DFT results

* germanane (GeH) (space group P3̄m1, No. 164), freestanding sheet, 3 ML: rev-vdW-DF2 cleavage energy 0.2 J/m2
* trigonal MgZnO₂ (magnesium zinc oxide) (space group P3m1, No. 156), Y(Mg), doped at 1 in 9, biaxially strained by -1.5% in the (0001) plane: DFT-LDA theoretical widest gap near the Fermi level 1.767 eV, theoretical gap between filled and empty levels 0.000 eV; vs experiment: Mg0.5Zn0.5O (alloy): band gap = 4.5 eV (film, metastable solid solution)
* orthorhombic ZrSc₂As₂S₂ (space group Pmmm, No. 47), Se(S) (next to 2 Sc and 2 Zr), substitution level 1/8: DFT (PBEsol) density of states within about 0.4 eV of the Fermi level 0.359 states/eV per atom
* TaAl12 (space group Im-3), (001) surface, 3.8 Å film: DFT (PBE) density of states within about 0.2 eV of the Fermi level 0.727 states/eV per atom
* trigonal HfPtSe₄ (hafnium platinum selenide) (space group P3̄m1, No. 164), neutral Pt(Se) (next to 3 Hf), 24 atoms per supercell, pure elements as reference: optB88-vdW (remark: doubtful: it includes the strain energy of another functional's geometry) formation energy 1.4 eV
* orthorhombic Au-Ga compound AuGa(010) surface (space group Pnma, No. 62), t_film = 7.5 Å: RPBE (remark: doubtful: it includes the strain energy of another functional's geometry) surface energy 0.6 J/m2
* NaI (space group Fm-3m): PET-OMat-S (machine-learned potential) volume 35 Å³/atom; vs experiment: volume = 33.90 Å³/atom (diffraction)
* tetragonal ThCu₂Si₂ (thorium copper silicide) (space group I4/mmm, No. 139), (100) slab, t_film = 4.1 Å: DFT (PBEsol) (remark: doubtful) density of states within about 0.2 eV of the Fermi level 0.661 states/eV per atom
* trigonal VSe₂ (vanadium selenide) (space group P3̄m1, No. 164), freestanding sheet, 2 ML: vdW-DF cleavage energy 0.3 J/m2
* cubic Y₃TlZnP₄ (yttrium thallium zinc phosphide) (space group P4̄3m, No. 215): DFT (PBEsol) volume 29 Å³/atom
* orthorhombic B₃P₂N (space group Cmcm, No. 63), freestanding sheet, 2 ML: rev-vdW-DF2 electron affinity 4.3 eV
* rhombohedral SnGeSTe (space group R3m, No. 160): r²SCAN+rVV10 theoretical widest gap near the Fermi level 0.456 eV, theoretical gap between filled and empty levels 0.456 eV